Calculated properties

Crystal & Symmetry & Case & Method & Remark & Result & experiment \\
\hline
BaCaTi$_{2}$O$_{6}$ & P4/mmm, No. 123 & +3% (001) biaxial strain, out-of-plane dimension fixed & rigid-ion Morse (force field) & - & E$_{strain}$ 23.55 meV/atom; mean in-plane stress σ$_{∥}$ (positive = tensile) 9.567 GPa & - \\
CoNiGe$_{4}$ & R$\bar{3}$m, No. 166 & -1% uniaxial deformation along [0001] & GGA-PBEsol & - & a 3.985 Å; unit cell dimension c 19.29 Å; D$_{calc}$ 7.664 g/cm^3; mean nearest-neighbour (NN) spacing 2.410 Å; min. Ni–1NN distance 2.445 Å; largest Ni–ligand distance in the first coordination shell 2.450 Å & - \\
Rb$_{2}$AuSbI$_{6}$ & P4/mmm, No. 123 & - & WC & - & formation enthalpy -1.05 eV per atom & - \\
PtNi3Al4 & Pm & - & GGA-PBE & doubtful: it includes the strain energy of another functional's geometry & formation enthalpy -0.67 eV per atom & - \\
BaCuSeF & P4/nmm, No. 129 & - & GGA-PBEsol & - & mean atomic volume 19.6 Å3/atom & - \\
Ca2ZrTiO6 & P4mm & - & SevenNet-0 (machine-learned potential) & - & elastic tensor component C$_{11}$ 181.0 GPa; elastic tensor component C$_{12}$ 46.05 GPa; elastic tensor component C$_{13}$ 59.27 GPa; elastic tensor component C$_{33}$ 48.09 GPa; elastic tensor component C$_{44}$ -29.96 GPa & - \\
In$_{2}$GaAlN$_{4}$ & P3m1, No. 156 & 3 GPa & GGA-PBE & - & lowest zone-center optical phonon frequency (negative if imaginary) 66.90 cm⁻¹ & - \\
Pb2ZrTiO6 & Pmm2 & - & GGA-PBE & - & a 4.034 Å; unit-cell edge length b 7.986 Å; unit cell dimension c 4.452 Å; D$_{calc}$ 7.519 g/cm^3; mean nearest-neighbour (NN) spacing 2.044 Å; min. Pb–1NN distance 2.488 Å & - \\
Si$_{5}$C$_{3}$ & R3m, No. 160 & 1 GPa & PBE+D3(BJ) & - & mean atomic volume 11.2 Å3/atom & - \\
MgGeN$_{2}$ & P3m1, No. 156 & +2% equibiaxial strain in (0001) & PBE0 & - & calculated band gap E$_{g}$ 1.89 eV & MgGeN2 (Pna21): band gap = 4.28 eV (film, optical transmittance) \\
BaYMn$_{2}$O$_{5}$ & P4/mmm, No. 123 & in the ferromagnetic phase & LAK & - & magnetic moment per atom 0.98 μB per atom & BaYMn2O5 (P4/nmm): saturation moment per atom = 0.1056 μB (powder, magnetization) \\
Ge5Si & Imm2 & +0.5% biaxial strain in the (001) plane & GGA-PBEsol & - & E$_{strain}$ 0.434 meV/atom; mean in-plane stress σ$_{∥}$ (positive = tensile) 0.659 GPa & - \\
rhombohedral BaTiO$_{3}$ & - & +0.8% equibiaxial strain in (0001) & GGA-PBE & - & a 5.785 Å; unit cell dimension c 7.072 Å; D$_{calc}$ 5.668 g/cm^3; mean nearest-neighbour (NN) spacing 2.053 Å; min. Ti–1NN distance 1.867 Å; largest Ti–ligand distance in the first coordination shell 1.867 Å & unstrained BaTiO3 (R3m): a = 5.654, c = 6.953 Å (diffraction); unstrained BaTiO3 (phase not stated): density = 6.011 g/cm³ (annealed commercial powder, X-ray diffraction) \\
In$_{2}$GaAlP$_{4}$ & P1, No. 1 & Cm-type order, 54% pairs of dissimilar atoms & GGA-PBEsol & - & a 3.992 Å; unit-cell edge length b 6.924 Å; unit cell dimension c 7.697 Å; D$_{calc}$ 4.117 g/cm^3; mean nearest-neighbour (NN) spacing 2.408 Å & - \\
Li$_{2}$MgSn & P4/mmm, No. 123 & - & GGA-PBE & - & formation enthalpy -0.28 eV per atom & - \\
ZrGeCSi & P3m1, No. 156 & - & GGA-PBEsol & - & formation enthalpy -0.11 eV per atom & - \\
tetragonal GeO$_{2}$ & - & - & GGA-PBEsol & - & lowest zone-center optical phonon frequency (negative if imaginary) 150.7 cm⁻¹; orientationally averaged electronic relative permittivity ε$_{r}$,∞ 4.401; direction-averaged n(0) 2.098 & electronic permittivity = 4.1 (in the basal plane), refractive index = 2.05 (tetragonal, rutile) \\
Sb$_{2}$Te$_{3}$ & - & 2D sheet & LDA & - & electron affinity 4.22 eV & - \\
BaTeF6 & Fdd2 & -2% uniaxial strain along [010] & r²SCAN & - & a 15.11 Å; unit-cell edge length b 14.90 Å; unit cell dimension c 8.983 Å; D$_{calc}$ 4.980 g/cm^3; mean nearest-neighbour (NN) spacing 2.110 Å; min. Ba–1NN distance 2.554 Å & BaTeF6 (Fdd2): a = 15.059, b = 15.206, c = 9.005 Å (diffraction, on the paper's own axes) \\
RuIrO$_{4}$ & P2$_{1}$/c, No. 14 & -4.5% equibiaxial strain in (001) & GGA-PBEsol & - & near-Fermi-level density of states (DOS, window half-width ≈ 0.4 eV) 0.534 states/eV per atom; E$_{strain}$ 65.19 meV/atom; mean in-plane stress σ$_{∥}$ (positive = tensile) -24.36 GPa & - \\
Li2ZrMoO6 & R3 & - & MACE-MPA-0 (machine-learned potential) & - & G$_{Hill}$ 56.97 GPa; VRH-averaged elastic modulus E 143.3 GPa; elastic tensor component C$_{11}$ 171.9 GPa; elastic tensor component C$_{12}$ 60.82 GPa; elastic tensor component C$_{13}$ 55.41 GPa; elastic tensor component C$_{33}$ 201.7 GPa & - \\
CrFeZnAl & P4mm & - & GGA-PBEsol & - & magnetic moment per atom 1.23 μB per atom & - \\
Mg$_{2}$TiHfO$_{6}$ & R3, No. 146 & - & LAK & doubtful & harmonic mean of the directional hole effective masses 2.726 m_e & - \\
6R-CaSi2 & R-3m & - & r²SCAN & - & density of states at the Fermi level 0.160 states/eV per atom & - \\